| formula | symmetry | system | functional | remark | calculated band gap E_g [eV] | experiment |
|---|---|---|---|---|---|---|
| InBr | I41/amd | - | HSE06+D3 | - | 1.29 | InBr (Cmcm): band gap = 2.13 eV (single crystal, 2 K, wavelength-modulated absorption) |
| tetragonal BeSn(PO₄)₂ | No. 81 | - | HSE06 hybrid DFT | - | 5.01 | - |
| orthorhombic cesium mercury bromide (CsHgBr₃) | No. 25 | - | r²SCAN+rVV10 | - | 1.94 | CsHgBr3 (trigonal noncentrosymmetric, P32): band gap = 3.0 eV (powder, UV-vis diffuse reflectance) |
| cubic perovskite KCaH₃ | - | - | HSE06 hybrid DFT | - | 4.48 | - |
| orthorhombic K₂NaBP₂ | No. 71 | - | DD-RSH-CAM | - | 2.40 | - |
| hexagonal Zr₂PTe | No. 194 | NSP calculation | r2SCAN meta-GGA | - | 0.00 | - |
| Cs2LiScCl6 | Fm-3m | - | HSE06 hybrid DFT | - | 5.38 | - |
| orthorhombic BaSi₂B₂O₈ | No. 62 | - | HSE06 hybrid DFT | - | 7.52 | - |
| cubic KSrSb₂O₆ | No. 225 | - | r2SCAN meta-GGA | - | 0.00 | - |
| monoclinic InTeI | No. 14 | - | DD-r²SCANH with spin-orbit coupling | - | 2.49 | - |
| LiHoCu2Cl6 | Pmn21 | - | HSE06 hybrid DFT | 4f levels left out | 4.54 | - |
| tetragonal Cs-In-Ga compound Cs₃In₄Ga₅ | No. 119 | - | r2SCAN meta-GGA | - | 0.23 | - |
| cubic calcium iridium indium hydride (CaIrInH₆) | No. 216 | - | HSE06 hybrid DFT | - | 1.07 | - |
| orthorhombic Ca-Cu-In compound CaCuIn₂ | No. 63 | - | r2SCAN meta-GGA | - | 0.00 | - |
| orthorhombic Li₂HgOCl₂ | No. 36 | - | r²SCAN+rVV10 | - | 3.49 | - |
| hexagonal zirconium niobium phosphide (Zr₂NbP₃) | No. 194 | - | DFT (PBEsol) | - | 0.00 | - |